compound & symmetry & system & functional & remark & result & lab value \\
\hline
Be$_{2}$HgZnSe$_{4}$ & No. 8 & arsenic substituting for selenium (next to 3 Be and 1 Zn), dopant: As, 12.5% & HSE06 & - & calculated widest gap in the density of states around E$_{F}$ 1.728 eV; calculated occupied-unoccupied gap 0.000 eV & - \\
MgHgI$_{2}$ & No. 194 & - & DD-r²SCANH & - & calculated widest gap in the density of states around E$_{F}$ 4.778 eV; calculated occupied-unoccupied gap 4.778 eV & - \\
In$_{4}$GaAl$_{3}$P$_{8}$ & No. 8 & - & PBEsol & - & calculated widest gap in the density of states around E$_{F}$ 1.238 eV; calculated occupied-unoccupied gap 1.238 eV & - \\
Li3Ba2NbN4 & C2/c & - & HSE06 & - & calculated widest gap in the density of states around E$_{F}$ 3.452 eV; calculated occupied-unoccupied gap 3.452 eV & - \\
wurtz-stannite MgCu$_{2}$SiS$_{4}$ & - & gallium substituting for copper, dopant: Ga, 12.5% & DD-RSH-CAM & - & calculated widest gap in the density of states around E$_{F}$ 2.746 eV; calculated occupied-unoccupied gap 2.746 eV & undoped MgCu2SiS4 (Pmn21): band gap 3.2 eV (powder, UV/Vis/NIR diffuse reflectance) \\
Ca1 N1 O2 Ta1 & I4/mcm & W$_\text{Ta}$ center, substituted fraction x = 1/8 & DD-r²SCANH & doubtful: a missing or small moment may come from starting with too little spin, or none & calculated widest gap in the density of states around E$_{F}$ 1.692 eV; total magnetic moment per cell 0.000 μ_B; maximum spin magnetic moment on a single atom 0.000 μ_B & undoped Ca1 N1 O2 Ta1 (perovskite, Pnma): band gap 2.4 eV \\
SrV$_{2}$O$_{5}$ & No. 11 & - & DD-r²SCANH & doubtful & calculated widest gap in the density of states around E$_{F}$ 3.042 eV & - \\
Al$_{7}$P$_{3}$As$_{4}$ & No. 160 & - & TASK & - & calculated widest gap in the density of states around E$_{F}$ 2.308 eV; calculated occupied-unoccupied gap 2.308 eV & - \\
LiCa$_{3}$SbO$_{6}$ & No. 167 & germanium substituting for antimony, 1/4 substitution & DD-RSH-CAM & - & calculated widest gap in the density of states around E$_{F}$ 5.209 eV; calculated occupied-unoccupied gap 1.900 eV; total magnetic moment per cell 1 μ_B; maximum spin magnetic moment on a single atom 0.184 μ_B & - \\
In2AlAs2Sb & Cm & Si substituting for As (next to 1 Al and 3 In), 1 in 12 & HSE06 & - & calculated widest gap in the density of states around E$_{F}$ 0.611 eV; calculated occupied-unoccupied gap 0.000 eV & - \\
Mg$_{2}$CuGaS$_{4}$ & No. 121 & - & HISS & - & calculated widest gap in the density of states around E$_{F}$ 3.673 eV; calculated occupied-unoccupied gap 3.673 eV & - \\
Ca$_{2}$MgSe$_{3}$ & No. 71 & - & GW (G₀W₀@r²SCAN) & - & calculated widest gap in the density of states around E$_{F}$ 3.845 eV; calculated occupied-unoccupied gap 3.845 eV & - \\
MnCl2Br2 & P-1 & Nb substituting for Mn, 1 in 6 & LDA & - & calculated widest gap in the density of states around E$_{F}$ 0.229 eV; calculated occupied-unoccupied gap 0.229 eV & - \\
YAP (yttrium monoaluminate) & - & - & LDA & - & calculated widest gap in the density of states around E$_{F}$ 5.512 eV; calculated occupied-unoccupied gap 5.512 eV & - \\
MgInBi & No. 216 & - & TASK & - & calculated widest gap in the density of states around E$_{F}$ 0.333 eV; calculated occupied-unoccupied gap 0.333 eV & - \\
ilmenite cadmium metastannate & - & iron substituting for tin, 1/8 substitution & HSE06 & doubtful & calculated widest gap in the density of states around E$_{F}$ 1.492 eV & undoped CdSnO3 (ilmenite, R-3): band gap 3.07 eV \\
Mg3Cd3Zn2S8 & P-4 & - & MS2 & - & calculated widest gap in the density of states around E$_{F}$ 2.530 eV; calculated occupied-unoccupied gap 2.530 eV & - \\
Cd$_{5}$ZnS$_{3}$Se$_{3}$ & No. 146 & - & WC & - & calculated widest gap in the density of states around E$_{F}$ 0.547 eV; calculated occupied-unoccupied gap 0.547 eV & - \\
chalcopyrite ZGP & - & - & HSE06 & - & calculated widest gap in the density of states around E$_{F}$ 1.926 eV; calculated occupied-unoccupied gap 1.926 eV & band gap 2.2 eV \\
Ta$_{2}$O$_{5}$ (tantalum(V) oxide) & No. 65 & yttrium substituting for tantalum, 1/8 substitution & HSE06 & - & calculated widest gap in the density of states around E$_{F}$ 2.990 eV; calculated occupied-unoccupied gap 0.184 eV; total magnetic moment per cell 2 μ_B; maximum spin magnetic moment on a single atom 0.558 μ_B & Ta2O5 (phase not stated): band gap 4.0 eV (n-type) \\
rhombohedral LaAlO3 & R-3c & Hg substituting for Al, 1 in 14 & HSE06 & - & calculated widest gap in the density of states around E$_{F}$ 3.959 eV; calculated occupied-unoccupied gap 0.757 eV; total magnetic moment per cell 1 μ_B; maximum spin magnetic moment on a single atom 0.247 μ_B & undoped LaAlO3 (R-3c): band gap 5.6 eV (single crystal, optical measurement) \\
Rb$_{3}$KCu$_{2}$P$_{2}$ & No. 6 & neutral vacancy on the phosphorus sublattice (8-fold site), periodic cell with 32 atoms & r²SCAN+rVV10 & - & calculated widest gap in the density of states around E$_{F}$ 0.702 eV; calculated occupied-unoccupied gap 0.170 eV & - \\
CdS & Pmmn & As substituting for S (site 1 of 2), 1 in 12 & sX-LDA & doubtful: the moment doesn't fit the electron count, so bands are partly filled on this k-mesh & calculated widest gap in the density of states around E$_{F}$ 1.048 eV; calculated occupied-unoccupied gap 0.000 eV; total magnetic moment per cell 0.501 μ_B; maximum spin magnetic moment on a single atom 0.155 μ_B & undoped CdS (P63mc): band gap 2.42 eV (bulk) \\
beta-lutetium disilicate & - & molybdenum substituting for silicon, 1/6 substitution & HSE06 & - & calculated widest gap in the density of states around E$_{F}$ 3.187 eV; calculated occupied-unoccupied gap 3.187 eV; total magnetic moment per cell 2 μ_B; maximum spin magnetic moment on a single atom 1.100 μ_B & undoped Lu2Si2O7 (C2/m): optical gap 7.15 eV (10 K, exciton peak in synchrotron VUV luminescence excitation) \\
Mg$_{3}$Zn$_{4}$S$_{7}$ & No. 8 & neutral vacancy on the magnesium sublattice (site 1 of 3), periodic cell with 42 atoms & mBEEF & - & calculated widest gap in the density of states around E$_{F}$ 3.229 eV; calculated occupied-unoccupied gap 0.000 eV & - \\
Mg$_{2}$Pb$_{5}$Se$_{7}$ & No. 2 & neutral vacancy on the selenium sublattice (site 1 of 4), periodic cell with 28 atoms & optB88-vdW & - & calculated widest gap in the density of states around E$_{F}$ 0.446 eV; calculated occupied-unoccupied gap 0.446 eV & - \\
Al$_{4}$B$_{2}$As$_{3}$Sb$_{3}$ & No. 8 & - & CAM-B3LYP & - & calculated widest gap in the density of states around E$_{F}$ 3.620 eV; calculated occupied-unoccupied gap 3.620 eV & - \\
K$_{2}$MgCl$_{2}$I$_{2}$ & No. 139 & neutral vacancy on the potassium sublattice, periodic cell with 35 atoms & r2SCAN & - & calculated widest gap in the density of states around E$_{F}$ 4.331 eV; calculated occupied-unoccupied gap 0.000 eV & - \\
Mg2Zn2Se3Te & Cm & neutral Zn vacancy (next to 4 Se), 32-atom cell & HSE06 & - & calculated widest gap in the density of states around E$_{F}$ 2.614 eV; calculated occupied-unoccupied gap 0.000 eV & - \\
InGaAl2O6 & R3m & Zn substituting for In, 1 in 4 & PBEsol & - & calculated widest gap in the density of states around E$_{F}$ 2.372 eV; calculated occupied-unoccupied gap 0.000 eV & - \\
Sr2ScNbO6 & P21/c & Cl substituting for O (site 2 of 3), 1 in 24 & HSE06 & doubtful: the cells may differ in a second way, such as a distortion that only some of them made, so their differences needn't come from the stated change & calculated widest gap in the density of states around E$_{F}$ 4.348 eV & - \\
cubic inverse perovskite Ca$_{3}$GeO & - & titanium substituting for calcium, 1/24 substitution & HSE06 & doubtful: a hybrid seldom loses a moment, so this one has probably kept a false state from its start & calculated widest gap in the density of states around E$_{F}$ 0.366 eV; calculated occupied-unoccupied gap 0.366 eV; total magnetic moment per cell 0.000 μ_B; maximum spin magnetic moment on a single atom 0.036 μ_B & Ca3GeO (Imma): optical gap 0.8 eV (from a Tauc plot for a direct gap, at room temperature, by diffuse reflectance, on a pressed powder) \\